First-principles data

orthorhombic NbMo [No. 65] by PBEsol -> density of states within about 0.2 eV of the Fermi level 0.616 states/eV per atom, mean Fermi velocity 7.808 10⁵ m/s, shear modulus (Hill average) 82.95 GPa, Young's modulus (Hill average) 222.4 GPa, energy relative to the CsCl type structure 44.84 meV/atom, Poisson's ratio (Hill average) 0.341
orthorhombic RbNaAuBi [No. 40] by PBEsol (remark: doubtful) -> mean electronic relative permittivity 11.87, long-wavelength refractive index (mean over directions) 3.445
orthorhombic TiNbMo6 [No. 38] by PBEsol -> lowest optical phonon at the zone centre (negative if imaginary) 177.5 cm⁻¹, electron-phonon coupling constant λ 0.273, electrons' mean free path at 300 K 14.37 nm
orthorhombic ZrTiVN3 [No. 44] by MACE-MPA-0 (machine-learned potential) -> volume 10.3 Å³/atom
cubic Rh3Ga [No. 221] by vdW-DF2 -> volume 15.7 Å³/atom
tetragonal Pt4Ni6LiAu [No. 139] by PBEsol -> density of states within about 0.4 eV of the Fermi level 1.339 states/eV per atom, spin polarisation near the Fermi level -35.20 %, shear modulus (Hill average) 92.86 GPa, Young's modulus (Hill average) 242.1 GPa, elastic constant C11 310.1 GPa, elastic constant C12 167.2 GPa
NiSi2 [Fm-3m] by r2SCAN+rVV10 -> density of states within about 0.4 eV of the Fermi level 0.269 states/eV per atom
monoclinic ordered Cs0.5K1.5ZnSe2 [No. 8] by r2SCAN -> mean distance from the Cs site to its 8 nearest neighbours 3.582 Å
trigonal V3WAl2C2 [No. 156] by r2SCAN -> resistivity from phonons at 300 K (in the basal plane) 14.93 μΩ cm, electrons' mean free path at 300 K 6.827 nm
tetragonal CaZn2In [No. 123], on the lattice of CaAu2In by HSE06 -> density of states within about 0.2 eV of the Fermi level 0.477 states/eV per atom, mean Fermi velocity 8.300 10⁵ m/s
1T-hafnium disulphide [No. 164], +1.5% biaxial strain in the (0001) plane by r2SCAN+D3(BJ) -> calculated smallest direct gap 2.171 eV
TaPd2Al [P4/mmm], +1% biaxial strain in the (001) plane by LDA -> volume 14.6 Å³/atom
AlVO4 [F-43m] by OFR2 -> mean electron effective mass 3.34 m_e
BaAu2Ga2 [I4/mmm], +0.75% uniaxial strain along [001] by rSCAN -> density of states within about 0.2 eV of the Fermi level 0.530 states/eV per atom
GeSb2Se4 [R-3m], at 0.5 GPa by r2SCAN+rVV10 -> change in volume -1.279 %
rhombohedral Sr2PdCu [No. 160] by HSE12 -> lowest optical phonon at the zone centre (negative if imaginary) 70.72 cm⁻¹
L21 MnFe2Ga [No. 225] by PBEsol (remark: not the ground state) -> volume 11.1 Å³/atom
Pb3CaTe4 [Cmmm] by LDA (remark: doubtful: it includes the strain energy of another functional's geometry) -> formation energy -0.67 eV/atom
rhombohedral SnCd4Se4Te [No. 160] by r2SCAN+rVV10 (remark: doubtful: two programs disagree under rVV10) -> volume 24.3 Å³/atom
tetragonal CaMgZn2Ga [No. 119] by HSE03 -> lowest optical phonon at the zone centre (negative if imaginary) 97.50 cm⁻¹
orthorhombic TiCuZnGa [No. 47] by PBEsol (remark: without LO-TO splitting) -> highest zone-center phonon frequency 299 cm-1
rhombohedral barium hexafluorostannate [No. 166] by HSE06 -> volume 15.4 Å³/atom
zinc blende nickel mononitride, on the lattice of MnN by LDA -> density of states within about 0.2 eV of the Fermi level 0.819 states/eV per atom, mean Fermi velocity 5.204 10⁵ m/s, largest spin moment on one atom 0.000 μB
ZnAl2O4 spinel [Fd-3m], -2.25% uniaxial strain along [110] by PBEsol -> volume 9.4 Å³/atom; vs lab value: unstrained ZnAl2O4 (Fd-3m): volume 9.44 Å³/atom (diffraction)